Computed values

Compound  Symmetry  System  Theory  Result  lab value
Ir3Au  R-3m  +2% biaxial strain in the (0001) plane  r²SCAN  a-axis lattice constant 2.812 Å; lattice constant c 26.88 Å; density ρ 20.93 g cm⁻³; nearest-neighbor distance averaged over all atoms 2.711 Å; min. Ir–1NN distance 2.678 Å; largest Ir–ligand distance in the first coordination shell 2.857 Å  -
CsRb2Na3As2  R-3m  -  HSE06  a-axis lattice constant 6.555 Å; lattice constant c 24.83 Å; density ρ 2.817 g cm⁻³; nearest-neighbor distance averaged over all atoms 3.150 Å  -
Y$_{2}$RuNiZn  Imm2, No. 44  -  r²SCAN  a-axis lattice constant 4.113 Å; length of lattice vector b 8.261 Å; lattice constant c 5.614 Å; density ρ 7.016 g cm⁻³; nearest-neighbor distance averaged over all atoms 2.640 Å; min. Zn–1NN distance 2.536 Å  -
InGaBP$_{3}$  P3m1, No. 156  -1% biaxial strain in the (0001) plane  HSE06  a-axis lattice constant 3.705 Å; lattice constant c 9.426 Å; density ρ 4.272 g cm⁻³; nearest-neighbor distance averaged over all atoms 2.193 Å; min. In–1NN distance 2.429 Å; largest In–ligand distance in the first coordination shell 2.506 Å  -
NbWRu₆Si₄ (niobium tungsten ruthenium silicide)  I4/mmm  -  PBEsol  a-axis lattice constant 4.078 Å; lattice constant c 18.98 Å; density ρ 10.48 g cm⁻³; nearest-neighbor distance averaged over all atoms 2.521 Å; min. W–1NN distance 2.762 Å; largest W–ligand distance in the first coordination shell 3.251 Å  -
AuGeP  R3m, No. 160  -  r²SCAN  a-axis lattice constant 3.596 Å; lattice constant c 17.49 Å; density ρ 7.646 g cm⁻³; nearest-neighbor distance averaged over all atoms 2.333 Å  -
MgGaAlSeSTe$_{2}$  P1, No. 1  +1.5% biaxial strain in the (010) plane  r²SCAN  a-axis lattice constant 6.010 Å; length of lattice vector b 5.916 Å; lattice constant c 6.953 Å; density ρ 4.020 g cm⁻³; nearest-neighbor distance averaged over all atoms 2.435 Å; largest Ga–ligand distance in the first coordination shell 2.623 Å  -
Hf$_{2}$CN  I4$_{1}$/amd, No. 141  -  r²SCAN  a-axis lattice constant 4.576 Å; lattice constant c 9.208 Å; density ρ 13.20 g cm⁻³; nearest-neighbor distance averaged over all atoms 2.275 Å  -
La$_{2}$CoSi  R3m, No. 160  -  r²SCAN  a-axis lattice constant 4.086 Å; lattice constant c 23.27 Å; density ρ 5.404 g cm⁻³; nearest-neighbor distance averaged over all atoms 2.681 Å  -
δ-NbNi$_{3}$  -  +2% uniaxial strain along [010]  r²SCAN  a-axis lattice constant 4.197 Å; length of lattice vector b 5.166 Å; lattice constant c 4.480 Å; density ρ 9.197 g cm⁻³; nearest-neighbor distance averaged over all atoms 2.512 Å; min. Ni–1NN distance 2.497 Å  NbNi3 (Pmmn): a = 4.25, b = 5.11, c = 4.54 Å (diffraction, on the paper's own axes)
ordered Hf$_{0.5}$Ti$_{0.5}$SeTe  Pm, No. 6  +0.5% biaxial strain in the (100) plane  r2SCAN+D3(BJ)  a-axis lattice constant 6.436 Å; length of lattice vector b 3.776 Å; lattice constant c 6.539 Å; density ρ 6.682 g cm⁻³; nearest-neighbor distance averaged over all atoms 2.657 Å; min. Te–1NN distance 2.796 Å  -
ordered Mg$_{0.5}$Zn$_{0.5}$SiSb$_{1.5}$P$_{0.5}$  P1, No. 1  +0.8% uniaxial strain along [001]  HSE06  a-axis lattice constant 5.984 Å; length of lattice vector b 6.085 Å; lattice constant c 7.171 Å; density ρ 4.262 g cm⁻³; nearest-neighbor distance averaged over all atoms 2.444 Å; min. Si–1NN distance 2.287 Å  -
Y4S4TeSe  C2/m  -  HSE06  a-axis lattice constant 6.751 Å; length of lattice vector b 13.12 Å; lattice constant c 6.752 Å; density ρ 3.965 g cm⁻³; nearest-neighbor distance averaged over all atoms 2.754 Å; lattice parameter β (conventional cell) 104.8 degrees  -
Pd4Ge  P2/m  -  r²SCAN  a-axis lattice constant 4.042 Å; length of lattice vector b 3.927 Å; lattice constant c 5.372 Å; density ρ 10.47 g cm⁻³; nearest-neighbor distance averaged over all atoms 2.477 Å; average distance between Ge and its 8 nearest neighbours 2.480 Å  -
Mo$_{2}$WSe$_{6}$  Cm, No. 8  -  HSE06+D3  a-axis lattice constant 5.657 Å; length of lattice vector b 9.797 Å; lattice constant c 6.823 Å; density ρ 7.764 g cm⁻³; nearest-neighbor distance averaged over all atoms 2.508 Å; lattice parameter β (conventional cell) 106.0 degrees  -
Tl2HSeBr  P21/m  +1.2% biaxial strain in the (001) plane  r²SCAN  a-axis lattice constant 6.675 Å; length of lattice vector b 4.892 Å; lattice constant c 9.313 Å; density ρ 6.580 g cm⁻³; nearest-neighbor distance averaged over all atoms 2.459 Å; min. Br–1NN distance 3.135 Å  -
SnGe5Se5Te  P3m1  -  HSE06  a-axis lattice constant 4.014 Å; lattice constant c 21.26 Å; density ρ 5.623 g cm⁻³; nearest-neighbor distance averaged over all atoms 2.702 Å; min. Se–1NN distance 2.656 Å; largest Se–ligand distance in the first coordination shell 3.121 Å  -
SrAl2O4  Ama2  -  r²SCAN  a-axis lattice constant 8.490 Å; length of lattice vector b 8.859 Å; lattice constant c 5.127 Å; density ρ 3.541 g cm⁻³; nearest-neighbor distance averaged over all atoms 1.861 Å  -
Sr$_{4}$YSc$_{7}$O$_{16}$  Pm, No. 6  -  r²SCAN  a-axis lattice constant 9.766 Å; length of lattice vector b 3.215 Å; lattice constant c 11.37 Å; density ρ 4.699 g cm⁻³; nearest-neighbor distance averaged over all atoms 2.172 Å; lattice parameter β (conventional cell) 90.47 degrees  -
α′-Ag$_{3}$In  Pm$\bar{3}$m, No. 221  -  r²SCAN  a-axis lattice constant 4.188 Å; density ρ 9.908 g cm⁻³; nearest-neighbor distance averaged over all atoms 2.962 Å; min. In–1NN distance 2.962 Å; largest In–ligand distance in the first coordination shell 2.962 Å  a = 4.144 Å (diffraction)
Ag2CdSiS4  Pmn21  -  HSE06  a-axis lattice constant 7.696 Å; length of lattice vector b 7.077 Å; lattice constant c 6.613 Å; density ρ 4.467 g cm⁻³; nearest-neighbor distance averaged over all atoms 2.286 Å; avg. NN distance (S) 2.136 Å  a = 7.957 Å (single crystal, 294 K, single-crystal X-ray diffraction, on the paper's own axes)
Mg4Bi2O  I4/mmm  -  HSE06  a-axis lattice constant 4.411 Å; lattice constant c 14.56 Å; density ρ 6.225 g cm⁻³; nearest-neighbor distance averaged over all atoms 2.411 Å  -
Sr$_{2}$Ru$_{2}$NiIrAs$_{4}$  C222, No. 21  -3.6% biaxial strain in the (010) plane  r²SCAN  a-axis lattice constant 5.509 Å; length of lattice vector b 12.62 Å; lattice constant c 5.515 Å; density ρ 8.040 g cm⁻³; nearest-neighbor distance averaged over all atoms 2.558 Å; min. Ru–1NN distance 2.398 Å  -
In$_{4}$Bi  P$\bar{3}$m1, No. 164  -1.6% uniaxial strain along [1-100]  r²SCAN  a-axis lattice constant 3.435 Å; lattice constant c 13.40 Å; density ρ 7.990 g cm⁻³; nearest-neighbor distance averaged over all atoms 3.308 Å; min. In–1NN distance 3.273 Å; largest In–ligand distance in the first coordination shell 3.509 Å  -